First-principles data

Crystal  Space group  Case  Theory  Remark  Result  measured
Pd2V  Immm  -  PET-MAD-S 1.6 (machine-learned potential)  -  mean atomic volume 14.1 A^3/atom  volume = 14.18 Å³/atom (diffraction)
Br2H2Se2TiZr  R3m  2 + 2 superlattice  rev-vdW-DF2  -  directional harmonic mean hole mass ⟨1/mh*⟩⁻¹ 1.479 mₑ  -
ZrCuGeP  P4/nmm  -  r2SCAN meta-GGA  -  mass density 6.834 g/cc; nearest-neighbor distance averaged over all atoms 2.534 angstrom; unit-cell edge length a 3.636 angstrom; cell parameter along the c axis 9.499 angstrom; average distance from Ge to its 8 nearest neighbors 2.718 angstrom  -
AsBSi2  I-42d  -  DFT-LDA  doubtful: it includes the strain energy of another functional's geometry  heat of formation -0.06 eV atom⁻¹  -
Ag3Cu3Pt2  R-3m  2 + 2 superlattice  r2SCAN meta-GGA  -  heat of formation -0.03 eV atom⁻¹  -
ordered Cr2As0.5P0.5  P4/mmm  1 + 1 superlattice  DFT (PBEsol)  not the ground state  density of states N(E) averaged over approximately EF ± 0.4 eV 1.226 states/eV per atom; spin polarization ratio near the Fermi energy 46.38 %; maximum site-projected spin moment 1.700 Bohr magnetons; MAE (positive for easy axis) -0.001 meV/atom; Ku -0.008 MJ/m³; orbital moment of the most magnetic element -0.005 Bohr magnetons  -
antiperovskite OSnSr3  Pm-3m  -  DFT-LDA  -  heat of formation -1.87 eV atom⁻¹  -
AgSeTl  P4/nmm  -  MS2  -  mean atomic volume 24.7 A^3/atom  AgSeTl (Pnma): volume = 25.11 Å³/atom (diffraction)
MgCu2SnSe2S2  P2  1 + 1 superlattice  r2SCAN meta-GGA  -  average distance from S to its 4 nearest neighbors 2.376 angstrom; average distance from Se to its 4 nearest neighbors 2.501 angstrom  -
ordered Zr0.5Ti0.5Ir3  R-3m  2 + 2 superlattice  BEEF-vdW  -  calculated band gap Eg 0.00 eV  -
KNaPo  P4/nmm  -  r2SCAN meta-GGA  -  onset of the high-absorption region (α ≥ 10/μm) 3.028 eV; reflectance at 589 nm 18.37 %; index of refraction at 589 nm 2.473; imaginary refractive index (589 nm) 0.239; index of refraction at 193 nm 1.216; imaginary refractive index (193 nm) 1.521  -
ordered Zr1.5Ti1.5Sn  P-6m2  1 + 1 superlattice  SCAN  -  heat of formation -0.35 eV atom⁻¹  -
Hg3S2Se  Cc  -  DFT (PBEsol)  -  reflectance at 589 nm 33.61 %; index of refraction at 589 nm 3.341; imaginary refractive index (589 nm) 1.134; index of refraction at 193 nm 2.182; imaginary refractive index (193 nm) 1.292  -
LaYIr2AlGa2  Cm  1 + 1 superlattice  HSE06 hybrid DFT  -  density of states N(E) averaged over approximately EF ± 0.4 eV 0.399 states/eV per atom  -
BPt2  Pnnm  -  HSE06 hybrid DFT  -  mean atomic volume 12.9 A^3/atom  -
Fe2PtPdSi2  P4mm  -  PET-OMat-S (machine-learned potential)  -  polycrystalline shear modulus in the Voigt-Reuss-Hill approximation 46.49 GPa; modulus of elasticity (Hill average) 128.6 GPa; single-crystal elastic constant C11 231.3 GPa; single-crystal elastic constant C12 173.6 GPa; single-crystal elastic constant C13 141.9 GPa; single-crystal elastic constant C33 271.4 GPa  -
ClH2I3Lu2  P3m1  -  DFT-LDA  -  heat of formation -1.57 eV atom⁻¹  -
IrNi3  Imm2  -  r2SCAN meta-GGA  -  heat of formation 0.04 eV atom⁻¹  -
CVMo  P3m1  3 + 3 superlattice  DFT (PBEsol)  -  density of states N(E) averaged over approximately EF ± 0.4 eV 0.548 states/eV per atom  -
CaSb2Ti  R-3m  -  SCAN  doubtful: it includes the strain energy of another functional's geometry  heat of formation -0.72 eV atom⁻¹  -
Cr4In  I4/m  -  HSE06 hybrid DFT  not the ground state; doubtful: it includes the strain energy of another functional's geometry  heat of formation 1.13 eV atom⁻¹  -
CuAu-ordered CuInS2  P-4m2  -  PBEsol+D3(BJ)  -  single-crystal elastic constant C44 34.11 GPa; Poisson's ratio (Voigt–Reuss–Hill average) 0.362; longitudinal sound velocity vl (polycrystalline) 4.836 km/s; polycrystalline transverse sound velocity 2.252 km/s; Debye temperature from elastic wave velocities 277.3 K  CuInS2 (I-42d): Debye temperature = 264 K (bulk)
CCuInTbY  Pmmm  3 + 3 superlattice  HSE12s  -  calculated band gap Eg 0.00 eV  -
AuCu2PdSn2  P4/nmm  2 + 2 superlattice  MACE-MPA-0 (machine-learned potential)  -  heat of formation -0.18 eV atom⁻¹  -
MoNi3  P63/mmc  -  SevenNet-l3i5 (machine-learned potential)  -  mean atomic volume 11.9 A^3/atom  MoNi3 (Pmmn): volume = 11.90 Å³/atom (diffraction)
fergusonite YNbO4  C2/c  -  HSE06 hybrid DFT  -  heat of formation -3.38 eV atom⁻¹  -
Mg2Cd2CoCu3  P4/mmm  2 + 2 superlattice  DFT-LDA  doubtful  heat of formation 0.07 eV atom⁻¹  -
VSe2H  -  sheet, two layers, parallel, Se over Se  HISS  -  calculated minimum direct band gap 2.760 eV  -
CoCu2  Cmcm  -  SCAN+rVV10  -  magnetic moment 0.61 μ_B/atom  -
Al2AsBiCs2H2  P3m1  1 + 1 superlattice  DFT-LDA  doubtful: the gap is so narrow that the bands may be inverted  average electron effective mass 0.16 mₑ  -
B2 CuPd  Pm-3m  -  SevenNet-0 (machine-learned potential)  -  mean atomic volume 13.7 A^3/atom  volume = 13.34 Å³/atom (diffraction)
LiNaS4Sc2  P3m1  1 + 1 superlattice  r2SCAN meta-GGA  -  mean atomic volume 19.4 A^3/atom  -